Q: What does PET-OMat-S+D3(BJ) (machine-learned potential) give for S (space group P3221) (remark: doubtful: it relaxed to a cell whose proportions differ from the given one's by over 8%)?
A: The volume is 23.3 Å³/atom.
In the lab, S (Fddd) shows a volume of 25.76 Å³/atom (298 K, diffraction).

Task: estimate the hybrid DFT (HSE06) result for rock-salt indium arsenide (space group Fm-3m, #225).
Answer: volume 22.9 Å³/atom
In experiments on InAs (F-43m), the volume is 27.79 Å³/atom (diffraction).

Q: What does SevenNet-0 (machine-learned potential) give for Ag2CdSiO4 (space group I-42m)?
A: The volume is 14.8 Å³/atom.

Task: estimate the HSE06+D3 result for HfMoO8W (space group P3m1, #156).
Answer: volume 16.5 Å³/atom